Calculated properties

SevenNet-l3i5 (machine-learned potential) predicts that rock-salt HfC [Fm-3m] (+1% uniaxial strain along [001]) has a lowest q = 0 optical phonon frequency ν_opt (minus sign if imaginary) of 280.7 cm^-1. PET-OMat-S (machine-learned potential) predicts that BiAsCr2O6 [#146] has a lowest q = 0 optical phonon frequency ν_opt (minus sign if imaginary) of 80.89 cm^-1. GGA-PBEsol predicts that copper tin oxide (CuSnO3) [#155] has a lowest q = 0 optical phonon frequency ν_opt (minus sign if imaginary) of 93.64 cm^-1. GGA-PBE gives monoclinic Na2CO3 (-1.5% biaxial strain in the (001) plane) a lowest q = 0 optical phonon frequency ν_opt (minus sign if imaginary) of -80.20 cm^-1, a direction-averaged optical dielectric constant of 2.330 and a directionally averaged long-wavelength refractive index of 1.526. Experimentally, unstrained Na2CO3 (C2/m) has a refractive index of 1.535 (powder). GGA-PBE predicts that SrZrO2Te [#123] has a lowest q = 0 optical phonon frequency ν_opt (minus sign if imaginary) of -194.7 cm^-1. GGA-PBEsol gives a 2D form of platinum telluride (PtTe2) (+2% biaxial strain in its plane) a lowest q = 0 optical phonon frequency ν_opt (minus sign if imaginary) of 129.4 cm^-1. GGA-PBEsol gives defect chalcopyrite HgAl2Se4 (+1.5% biaxial strain in the (110) plane) a lowest q = 0 optical phonon frequency ν_opt (minus sign if imaginary) of 48.54 cm^-1, a direction-averaged optical dielectric constant of 7.398 and a directionally averaged long-wavelength refractive index of 2.720. GGA-PBEsol predicts that Cs2SiF6 [#225] (-2% uniaxial strain along [111]) has a lowest q = 0 optical phonon frequency ν_opt (minus sign if imaginary) of 60.29 cm^-1, a direction-averaged optical dielectric constant of 2.062, a directionally averaged long-wavelength refractive index of 1.436 and a signed birefringence (nε − nω) of 0.000. When unstrained Cs2SiF6 (Fm-3m) is measured, the refractive index is 1.39 (at 589.3 nm). PET-OMat-S (machine-learned potential) gives Ca3PBi [#221] a lowest q = 0 optical phonon frequency ν_opt (minus sign if imaginary) of 30.97 cm^-1. vdW-DF-C09 predicts that SnPtS3Se [#156] (-2.4% biaxial strain in the (0001) plane) has a lowest q = 0 optical phonon frequency ν_opt (minus sign if imaginary) of 31.63 cm^-1. MACE-MPA-0 (machine-learned potential) gives Zn2In2O5 [P63/mmc] a lowest q = 0 optical phonon frequency ν_opt (minus sign if imaginary) of 34.60 cm^-1. r2SCAN+rVV10 predicts that Sb2Se2Te [R-3m] (+1% biaxial strain in the (0001) plane) has a lowest q = 0 optical phonon frequency ν_opt (minus sign if imaginary) of 43.14 cm^-1.